Calculated properties

When Ti2Ni2Cu2Al9 [No. 156] is calculated with PET-OMat-S (machine-learned potential) (remark: without LO-TO splitting), the highest optical phonon frequency at Γ is 381 cm^-1.

When Sr2RuPbO6 [I4/m] (on the lattice of Sr2RuSnO6) is calculated with LDA, the mean nearest-neighbour (NN) spacing is 2.053 Å and the ⟨d⟩ from the Pb site to its 6 NNs is 2.121 Å.

When Ba2ZrRuO6 [Fm-3m] is calculated with GGA-PBEsol, the electronic density of states near the Fermi level (within about 0.2 eV) is 0.259 states/eV per atom, the spin polarization around the Fermi energy is -88.35 % and the largest on-site spin moment is 1.371 μ_B.

When W3GeSi5 [Fmm2] (+4.5% biaxial strain in the (001) plane) is calculated with GGA-PBEsol, the cell parameter a is 4.760 Å, the b is 14.28 Å, the cell parameter along the c axis is 7.765 Å, the mass per unit volume is 9.620 g/cm³, the mean nearest-neighbour (NN) spacing is 2.568 Å and the shortest Ge–neighbor distance in the first coordination shell is 2.565 Å.

When CuGa5Se8 [P-42m] is calculated with mBJ, the theoretical min. direct gap is 1.169 eV.

We ran GGA-PBE on MnCa4S5 [P-6m2] and found that its mass per unit volume is 2.318 g/cm³, its mean nearest-neighbour (NN) spacing is 2.692 Å, its cell parameter a is 4.735 Å, its cell parameter along the c axis is 27.70 Å and its ⟨d⟩ from the Ca site to its 4 NNs is 2.744 Å.

We ran SevenNet-0 (machine-learned potential) on NiCuZn4 [No. 191] and found that its cell volume per atom is 13.1 Å3/atom.

When zirconium disulphide [No. 29] is calculated with GGA-PBEsol (remark: without LO-TO splitting), the highest optical phonon frequency at Γ is 377 cm^-1. Experiment gives ZrS2 (1T trigonal (phase I), P-3m1) a highest zone-centre phonon of 332.7 cm⁻¹ (powder, Raman scattering).

When rock-salt lead monoselenide is calculated with r²SCAN+rVV10, the ν_VRH is 0.266, the longitudinal sound velocity v_l (polycrystalline) is 3.446 km/s, the isotropic aggregate V_S is 1.947 km/s and the θ_D^el is 210.2 K. Measurements on PbSe (Fm-3m) find a Poisson's ratio of 0.29 (300 K, ultrasonic pulse-echo), a longitudinal speed of sound of 3200 m/s (300 K, ultrasonic pulse-echo), a transverse speed of sound of 1760 m/s (NaCl type) and a Debye temperature of 138 K (200 K, calorimetric).

We ran GGA-PBEsol on Mg2ZnO3 [P3m1] (-2.4% biaxial strain in the (0001) plane, other dimensions held) and found that its electron effective mass m* is 0.30 mₑ.

We ran GGA-PBEsol on Sr2ZrTiO6 [No. 87] (-0.75% uniaxial strain along [110]) and found that its cell volume per atom is 12.7 Å3/atom.

We ran r²SCAN on Li2AgGe [No. 166] (at 1.5 GPa) and found that its cell volume per atom is 14.8 Å3/atom. In the lab, Li2AgGe (R-3m) at ambient pressure shows a volume of 15.20 Å³/atom (150 K, diffraction).